Computed values

- HfSi (Cmmm): LDA density 10.34 g/cc, mean nearest-neighbor separation 2.706 Å, a 3.837 Å, unit-cell parameter b 4.531 Å, c-axis lattice parameter 3.815 Å, mean bond length between the Hf site and its 12 nearest neighbours 2.879 Å; vs expt.: HfSi (FeB type, Pnma): density 10.27 g/cm³
- HfSe2SnTe2 (P2/m, No. 10): rVV10 density 6.420 g/cc, mean nearest-neighbor separation 2.826 Å, a 6.977 Å, unit-cell parameter b 3.884 Å, c-axis lattice parameter 7.223 Å, β (conventional cell) 110.2 °
- InN3ScY (Imm2, No. 44): r²SCAN density 6.204 g/cc, mean nearest-neighbor separation 2.303 Å
- Nb3Ta3Al2 (Pmm2): r²SCAN density 10.44 g/cc, mean nearest-neighbor separation 2.625 Å, a 5.105 Å, unit-cell parameter b 5.262 Å, c-axis lattice parameter 5.184 Å, mean bond length between the Ta site and its 14 nearest neighbours 3.005 Å
- GeSn (P63/mmc, No. 194): PBEsol density 6.815 g/cc, mean nearest-neighbor separation 2.872 Å, a 3.842 Å, c-axis lattice parameter 7.294 Å, shortest distance between tin and a neighbouring atom 2.872 Å
- Cu3GeLiNi3 (Amm2, No. 38): r²SCAN density 8.210 g/cc, mean nearest-neighbor separation 2.482 Å, a 4.090 Å, unit-cell parameter b 5.017 Å, c-axis lattice parameter 8.797 Å, mean bond length between the Ge site and its 12 nearest neighbours 2.523 Å
- AlLiNbP3 (Ama2, No. 40): PBEsol density 3.203 g/cc, mean nearest-neighbor separation 2.388 Å, a 4.999 Å, unit-cell parameter b 6.969 Å, c-axis lattice parameter 13.08 Å, mean bond length between the Nb site and its 5 nearest neighbours 2.460 Å
- Ga3InSb4 (P-43m, No. 215): PBE density 5.335 g/cc, mean nearest-neighbor separation 2.723 Å, a 6.320 Å, mean bond length between the Sb site and its 4 nearest neighbours 2.738 Å
- Tl2Li2SnS4 (Ibam): PBEsol density 5.318 g/cc, mean nearest-neighbor separation 2.590 Å, a 5.717 Å, unit-cell parameter b 10.99 Å, c-axis lattice parameter 13.31 Å, mean bond length between the Li site and its 6 nearest neighbours 2.626 Å
- löllingite-type As2Ru: PBE density 8.093 g/cc, mean nearest-neighbor separation 2.465 Å, a 5.483 Å, unit-cell parameter b 6.239 Å, c-axis lattice parameter 3.010 Å, mean bond length between the Ru site and its 6 nearest neighbours 2.485 Å; vs expt.: density 8.364 g/cm³ (loellingite, 298 K), a = 5.428, b = 6.183, c = 2.969 Å (diffraction, on the paper's own axes)
- hcp Ni: PBE density 8.939 g/cc, mean nearest-neighbor separation 2.482 Å, a 2.482 Å, c-axis lattice parameter 4.088 Å, shortest distance between nickel and a neighbouring atom 2.482 Å; vs expt.: a = 2.495, c = 4.048 Å (hcp, 298 K); Ni (α): density 8.9 g/cm³ (293 K)
- SbScTe3 (Cc, No. 9): PBE density 5.176 g/cc, mean nearest-neighbor separation 2.913 Å, a 14.47 Å, unit-cell parameter b 7.106 Å, c-axis lattice parameter 7.714 Å, β (conventional cell) 117.2 °
- rock-salt ZrN (Fm-3m): PBE density 7.207 g/cc, mean nearest-neighbor separation 2.297 Å, a 4.594 Å, mean bond length between the Zr site and its 6 nearest neighbours 2.297 Å; vs expt.: density 7.09 g/cm³ (cubic, 298 K), a = 4.56 Å (NaCl type)
- TaN (P63mc): r²SCAN density 12.50 g/cc, mean nearest-neighbor separation 1.962 Å, a 3.134 Å, c-axis lattice parameter 6.087 Å, mean bond length between the Ta site and its 4 nearest neighbours 2.072 Å; vs expt.: TaN (phase not stated): density 14.1 g/cm³ (X-ray density)
- CHfMo2N2 (P3m1, No. 156): PBEsol density 10.79 g/cc, mean nearest-neighbor separation 2.155 Å, a 3.071 Å, c-axis lattice parameter 7.733 Å, mean bond length between the Mo site and its 6 nearest neighbours 2.180 Å
- rutile-type CoF2: PBEsol density 4.720 g/cc, mean nearest-neighbor separation 1.989 Å, a 4.647 Å, c-axis lattice parameter 3.159 Å, mean bond length between the Co site and its 6 nearest neighbours 2.025 Å; vs expt.: density 4.43 g/cm³, a = 4.7, c = 3.18 Å (rutile)
- Co2Mn (P-3m1, No. 164): PBEsol density 9.583 g/cc, mean nearest-neighbor separation 2.400 Å, a 2.414 Å, c-axis lattice parameter 5.933 Å, mean bond length between the Co site and its 12 nearest neighbours 2.422 Å
- CrMoO6 (P4212, No. 90): PBEsol density 3.748 g/cc, mean nearest-neighbor separation 1.733 Å, a 4.952 Å, c-axis lattice parameter 8.814 Å, mean bond length between the Cr site and its 5 nearest neighbours 1.749 Å
- Au2InSb3 (P3m1, No. 156): PBE density 7.593 g/cc, mean nearest-neighbor separation 2.720 Å, a 4.543 Å, c-axis lattice parameter 10.69 Å, mean bond length between the Au site and its 4 nearest neighbours 2.704 Å
- La3Mg (Pm-3m, No. 221): r²SCAN density 5.404 g/cc, mean nearest-neighbor separation 3.632 Å, a 5.137 Å, mean bond length between the Mg site and its 12 nearest neighbours 3.632 Å
- TaWS2Se2 (P3m1): PBE+D3(BJ) density 8.426 g/cc, mean nearest-neighbor separation 2.480 Å, a 3.289 Å, c-axis lattice parameter 12.35 Å, mean bond length between the W site and its 6 nearest neighbours 2.485 Å
- CdCuO3Zn (P4mm, No. 99): r2SCAN+rVV10 density 6.373 g/cc, mean nearest-neighbor separation 2.027 Å, a 3.929 Å, c-axis lattice parameter 9.769 Å, mean bond length between the Cu site and its 4 nearest neighbours 1.983 Å
- CdMg3S4 (P3m1, No. 156): PBE density 2.732 g/cc, mean nearest-neighbor separation 2.478 Å, a 4.081 Å, c-axis lattice parameter 13.21 Å, mean bond length between the Mg site and its 4 nearest neighbours 2.476 Å
- AuAlO2 (R-3m): PBE density 9.264 g/cc, mean nearest-neighbor separation 1.989 Å, a 2.932 Å, c-axis lattice parameter 18.48 Å, mean bond length between the Au site and its 2 nearest neighbours 2.132 Å
- Al7Zn (P4/mmm, No. 123): PBEsol density 3.302 g/cc, mean nearest-neighbor separation 2.819 Å, a 5.665 Å, c-axis lattice parameter 3.984 Å, mean bond length between the Zn site and its 12 nearest neighbours 2.821 Å
- cubic NiO, (001)-plane biaxial strain: -1.5%: rev-vdW-DF2 (remark: not the ground state) density 7.028 g/cc, mean nearest-neighbor separation 2.045 Å, distance from nickel to the closest atom in its first coordination shell 2.045 Å, longest Ni bond length in the first coordination shell 2.110 Å, strain perpendicular to the (001) plane 1.630 %; vs expt.: unstrained NiO (Fm-3m): density 6.81 g/cm³
- Ag2H2OS (Pm, No. 6): PBE density 4.742 g/cc, mean nearest-neighbor separation 1.558 Å, a 4.464 Å, unit-cell parameter b 4.231 Å, c-axis lattice parameter 4.946 Å, β (conventional cell) 94.71 °
- AgAl5S8 (F-43m, No. 216): PBE density 3.134 g/cc, mean nearest-neighbor separation 2.362 Å, a 10.19 Å, mean bond length between the Ag site and its 4 nearest neighbours 2.414 Å; vs expt.: Ag0.5Al2.5S4 (alloy, spinel, Fd-3m): density 3.26 g/cm³ (X-ray density)
- Cd3HgS4 (Cm, No. 8): PBE density 5.249 g/cc, mean nearest-neighbor separation 2.572 Å, a 15.54 Å, unit-cell parameter b 4.214 Å, c-axis lattice parameter 7.289 Å, β (conventional cell) 118.0 °
- S2Sn (Ibam, No. 72): r2SCAN+D3(BJ) density 3.470 g/cc, mean nearest-neighbor separation 2.417 Å, a 6.280 Å, unit-cell parameter b 8.646 Å, c-axis lattice parameter 6.446 Å, mean bond length between the Sn site and its 4 nearest neighbours 2.417 Å; vs expt.: S2Sn (hexagonal, P-3m1): density 4.5 g/cm³
- Mg5S2Se2Te (R3m): PBEsol density 3.019 g/cc, mean nearest-neighbor separation 2.524 Å, a 4.192 Å, c-axis lattice parameter 51.08 Å, mean bond length between the Mg site and its 4 nearest neighbours 2.568 Å
- K2O6TiW (P4/mmm, No. 123): PBEsol density 5.595 g/cc, mean nearest-neighbor separation 2.079 Å, a 3.901 Å, c-axis lattice parameter 7.918 Å, mean bond length between the Ti site and its 6 nearest neighbours 1.992 Å